Calculated properties

Calculations on ScAgS2 (space group P-421m, #113) with HSE12s yield a hole mass (harmonic mean over directions) of 0.563 m_e, a shear modulus (Hill average) of 35.15 GPa, a Young's modulus (Hill average) of 91.07 GPa, an elastic constant C11 of 115.2 GPa, an elastic constant C12 of 46.18 GPa and an elastic constant C13 of 56.67 GPa.
Calculations on Co4NiPd3Si4 (space group I-42m, #121) with PET-OMat-S (machine-learned potential) yield a volume of 13.1 Å³ per atom.
Calculations on LiLuC2O6 (space group R-3) (+0.8% uniaxial strain along [0001]) with DFT-HSE06 yield a theoretical smallest direct gap of 7.098 eV.
With r2SCAN+D3(BJ), we obtain for N2Se3O (space group Cc, #9) (remark: doubtful) a mean electron effective mass of 2.89 electron masses.
Calculations on SiN2 (space group Pa-3) (-2% uniaxial strain along [111]) with r2SCAN+D3(BJ) yield a volume of 7.1 Å³ per atom.
With DFT-HSE06, we obtain for BaCN2 (barium cyanamide) (space group R-3m, #166) a theoretical band gap of 4.04 eV.
With DFT-r2SCAN, we obtain for Sr2MnSnO6 (space group I4/m, #87) (on the lattice of Sr2TiSnO6) a net magnetic moment of 0.30 μB per atom.
With DFT-HSE06, we obtain for BeCd4SeTe4 (space group R3m, #160) a theoretical band gap of 1.45 eV.
Calculations on Mg3IrAu2 (space group P4/mmm, #123) with DFT-r2SCAN yield a lattice constant a of 3.159 Å, a lattice constant c of 9.929 Å, a density of 11.05 g/cm³ and a mean distance to the nearest neighbour of 2.755 Å.
With DFT-PBEsol, we obtain for ordered Sc0.8Ga0.2N (space group Immm, #71) a transverse speed of sound in a polycrystal of 5.418 km/s and an elastic Debye temperature of 806.9 K.
With DFT-r2SCAN, we obtain for MgSiP2 (magnesium silicon phosphide) (space group Cm, #8) a formation energy of -0.46 eV per atom.
Calculations on ordered Cd0.5Zn0.5SnSb2 (space group I-4, #82) (at 4.5 GPa) with DFT-HSE06 yield a theoretical band gap of 0.71 eV.
Calculations on NaOsF6 (space group R-3m) with DFT-PBEsol (remark: doubtful: the cell is unstable against strain in DFT) yield an elastic constant C11 of -1.53 GPa, an elastic constant C12 of 47.93 GPa, an elastic constant C13 of 14.67 GPa, an elastic constant C33 of 31.45 GPa and an elastic constant C44 of 4.80 GPa.
With DFT-r2SCAN, we obtain for Na2Cu2SeTe (space group P-6m2) a volume of 21.8 Å³ per atom.
With WC, we obtain for ordered Mg0.2Zn0.8Se0.8Te0.2 (space group Imm2, #44) a volume of 24.8 Å³ per atom.
With DFT-HSE06, we obtain for ordered In0.6Ga0.4P (space group I-4m2, #119) a theoretical smallest direct gap of 1.666 eV.
Calculations on zinc-blende indium(III) nitride (+2.4% biaxial strain in the (001) plane) with DFT-HSE06 yield a theoretical smallest direct gap of 0.299 eV. Measurements on unstrained InN (zincblende, F-43m) find a band gap of 0.61 eV (direct).
Calculations on KLiCu2Br4 (space group I222) (+1% uniaxial strain along [010], other dimensions held) with DFT-HSE06 yield a lowest optical phonon at the zone centre (negative if imaginary) of 31.77 cm⁻¹.
Calculations on Hf2MoPt (space group P4/mmm, #123) with rev-vdW-DF2 yield a density of states within about 0.2 eV of the Fermi level of 0.687 states/eV per atom and a mean Fermi velocity of 4.091 10⁵ m/s.
With HSEsol, we obtain for TiMnRhSi (space group F-43m) a lowest optical phonon at the zone centre (negative if imaginary) of 286.6 cm⁻¹.
Calculations on Zn3Pb3Se5Te (space group P3m1) with PET-OMAD-S (machine-learned potential) yield a lowest optical phonon at the zone centre (negative if imaginary) of -38.70 cm⁻¹.
With DFT-PBEsol, we obtain for Y2HfIn3 (space group P4/mmm, #123) (on the lattice of Sc2HfIn3) a resistivity at 300 K of 23.7 μΩ cm.
With r2SCAN+SOC, we obtain for Ag6Si (space group C2/m, #12) (remark: doubtful: it includes the strain energy of another functional's geometry) a formation energy of 0.11 eV per atom.
With DFT-r2SCAN, we obtain for C54-titanium disilicide (-3.6% biaxial strain in the (001) plane) a density of states within about 0.2 eV of the Fermi level of 0.341 states/eV per atom, an energy relative to the unstrained cell of 44.02 meV/atom and a mean in-plane stress, positive in tension of -15.43 GPa.
Calculations on Hf2OSe (space group R3m, #160) with TM yield a formation energy of -1.65 eV per atom.
Calculations on W3VC4 (space group Pmm2) with DFT-r2SCAN yield a volume of 10.1 Å³ per atom.
With DFT (LDA), we obtain for InGa2N2As (space group Imm2) (+0.75% biaxial strain in the (001) plane) a volume of 15.7 Å³ per atom.
With DFT-PBEsol, we obtain for trigonal barium disilicide (space group P-3m1, #164) (remark: without LO-TO splitting) a highest zone-center phonon frequency of 415 cm⁻¹. When BaSi2 (orthorhombic, Pnma) is measured, the highest zone-centre phonon is 486 cm⁻¹ (film, Raman microscopy).
Calculations on Zr4PdZn (space group P4/mmm, #123) with PET-OMat-S (machine-learned potential) yield a bulk modulus of 102 GPa.
With r2SCAN+D3(BJ), we obtain for ordered Hf0.5Ti0.5GeC2 (space group P3m1, #156) (remark: doubtful) a hole mass (harmonic mean over directions) of 1.380 m_e.
With MACE-MPA-0 (machine-learned potential), we obtain for In2ZnHfN4 (space group Pm, #6) a lowest optical phonon at the zone centre (negative if imaginary) of 75.35 cm⁻¹.
With DFT-HSE06, we obtain for ordered Hf0.5Ti0.5Ge0.5Si1.5 (space group C2, #5) a density of states within about 0.2 eV of the Fermi level of 0.276 states/eV per atom.